formula & space group & system & method & remark & result & measured \\
\hline
AlGa$_{3}$As$_{2}$Sb$_{2}$ & P3m1 & - & PET-MAD-S 1.6 (machine-learned potential) & - & volume 25.8 Å³ per atom & - \\
Al$_{3}$N$_{2}$P & P3m1 & - & HISS & - & shear modulus (Hill average) 90.11 GPa; Young's modulus (Hill average) 226.4 GPa; elastic constant C11 282.8 GPa; elastic constant C12 83.67 GPa; elastic constant C13 85.78 GPa; elastic constant C33 318.7 GPa & - \\
InSc$_{2}$Mg & Cmcm & - & MS0 & - & formation energy -0.37 eV per atom & - \\
LuBaO$_{6}$I & P312 & biaxially strained by +1% in the (0001) plane & DFT-PBEsol & without LO-TO splitting & highest zone-center phonon frequency 662 cm⁻¹ & - \\
PdTeO$_{3}$ & P2$_{1}$/m & biaxially strained by +1% in the (001) plane & evGW0@r2SCAN & - & calculated smallest direct gap 2.456 eV & - \\
Ga$_{2}$CuBa & R$\bar{3}$m & - & DFT-r2SCAN & - & formation energy -0.36 eV per atom & - \\
CrB4 & Pnnm & - & DFT-PBEsol & - & formation energy -0.35 eV per atom & - \\
Zn$_{3}$MgTe$_{4}$ & P$\bar{4}$3m & biaxially strained by +1.5% in the (110) plane & evGW0@r2SCAN & - & calculated smallest direct gap 2.493 eV & unstrained Zn3MgTe4 (alloy, F-43m): band gap = 2.4 eV (UV-vis-NIR transmittance) \\
Ni$_{3}$Pt$_{2}$ & R$\bar{3}$m & - & DFT-r2SCAN & - & density of states within about 0.2 eV of the Fermi level 0.958 states/eV per atom; spin polarisation near the Fermi level -64.84 %; largest spin moment on one atom 0.997 μB & - \\
SrPbV2O8 & P-3 & - & DFT-PBEsol & - & shear modulus (Hill average) 11.26 GPa; elastic constant C13 25.28 GPa; elastic constant C33 95.52 GPa; elastic constant C44 9.24 GPa & - \\
Na$_{3}$Fr$_{2}$Cl$_{5}$ & C2/m & - & DFT-r2SCAN & - & highest zone-centre vibration of the computed cell 198.1 cm⁻¹ & - \\
WMoRu2 & I4/mmm & - & LAK & - & density of states within about 0.2 eV of the Fermi level 1.009 states/eV per atom; mean Fermi velocity 5.538 10⁵ m/s & - \\
LaAg$_{3}$Ca$_{2}$ & P4/mmm & - & WC & doubtful: it includes the strain energy of another functional's geometry & formation energy -0.28 eV per atom & - \\
PdRh$_{2}$Ti & P4/mmm & - & PET-OMAD-S (machine-learned potential) & - & shear modulus (Hill average) 121.1 GPa; Young's modulus (Hill average) 308.6 GPa; elastic constant C11 341.0 GPa; elastic constant C12 168.9 GPa; elastic constant C13 174.8 GPa; elastic constant C33 333.6 GPa & - \\
PdMg$_{2}$ & I4/mmm & - & DFT-r2SCAN & - & resistivity times mean free path, ρλ (in the basal plane) 9.322 10⁻¹⁶ Ω m²; resistivity times mean free path, ρλ (along c) 11.42 10⁻¹⁶ Ω m² & - \\
Nb$_{2}$Ti & Cmmm & - & DFT-PBEsol & - & lowest optical phonon at the zone centre (negative if imaginary) 94.44 cm⁻¹ & - \\